First-principles data

Calculations on Li2NiMnO4 (P1) with GGA-PBE yield an E_form of -1.6 eV/atom.
Calculations on KCr2Cl5 (P4/mmm) with GGA-PBE yield an E_form of -1.2 eV/atom.
With r2SCAN+rVV10, we obtain for K2AgAuBr6 (P21/c) an average volume per atom of 31 Å3/atom.
Calculations on GdBO3 (P21/c) with r2SCAN+rVV10 yield a largest local moment of 6.86 Bohr magnetons, a saturation magnetization of 0.00 T and an E(lowest non-FM order) − E(FM) of -1 meV per magnetic atom. Experimentally, GdBO3 (C2/c) has a saturation moment per atom of 1.32 μB (powder, 2 K, magnetisation saturated in 9 T).
Calculations on LaCu3Mn4O11 (Cm) with r²SCAN yield a theoretical density of 6.10 g/cm3, a decomposition energy (negative if stable) of 93 meV atom⁻¹, an energy of cohesion of 4.99 eV/atom and a DOS at the Fermi level of 0.19 per eV per atom.
Calculations on Li11Sr2Ga6 (R-3m) with r²SCAN yield an E_form of -0.3 eV/atom.
With r2SCAN+U, we obtain for sodium magnesium fluoride (R3c) a theoretical density of 3.05 g/cm3. In experiments on NaMgF3 (neighborite, Pnma), the density is 3.06 g/cm³ (calculated from X-ray cell).
With HSE, we obtain for LiLuO2 (R-3m) an average volume per atom of 12 Å3/atom.
Calculations on Na4SrAs2 (R-3m) with r2SCAN+rVV10 yield a theoretical density of 3.12 g/cm3, a decomposition energy (negative if stable) of 38 meV atom⁻¹ and an energy of cohesion of 2.53 eV/atom.
With r2SCAN+rVV10, we obtain for Zn2GeSe4 (I-42m) a theoretical density of 5.14 g/cm3, a decomposition energy (negative if stable) of 4 meV atom⁻¹ and an energy of cohesion of 3.20 eV/atom.
With HSE, we obtain for K2NaOsO6 (Fmm2) a total magnetic moment per atom of 0.0 Bohr magnetons per atom.
Calculations on HfGeS (P4/nmm) with r²SCAN yield a theoretical band gap of 0.0 eV.
Calculations on LiBaP (P63/mmc) with GGA-PBE yield a theoretical density of 3.78 g/cm3, a decomposition energy (negative if stable) of -33 meV atom⁻¹ and an energy of cohesion of 3.28 eV/atom.
Calculations on CuAuBr4 (C2) with r2SCAN+D4 yield an E_form of -0.3 eV/atom.
With GGA-PBE, we obtain for GdAuSc2O4 (P4/mmm) a theoretical density of 6.80 g/cm3, a decomposition energy (negative if stable) of 264 meV atom⁻¹, an energy of cohesion of 6.22 eV/atom and a DOS at the Fermi level of 0.06 per eV per atom.
With HSE, we obtain for CsRuF3 (P4/mmm) an E_form of -2.0 eV/atom.